Computed values

Calculations on hexagonal indium nitride with PBEsol yield a second-order elastic constant C44 of 47.20 GPa, an isotropic Poisson ratio (VRH) of 0.327, a hardness (Vickers, empirical estimate) of 8.029 GPa, a longitudinal sound speed in the polycrystalline material of 5.467 km/s, a shear sound speed (polycrystalline) of 2.774 km/s and a θD from elastic constants of 371.4 K. When InN (P63mc) is measured, the Knoop hardness is 11.18 GPa (wurtzite) and the Debye temperature is 660 K (298 K). When InN (P63mc) is measured, the C44 is 55 GPa (film, grazing-incidence inelastic x-ray scattering).
Calculations on LiCdPtSn in F-43m with r²SCAN yield a second-order elastic constant C44 of 56.14 GPa and an isotropic Poisson ratio (VRH) of 0.363.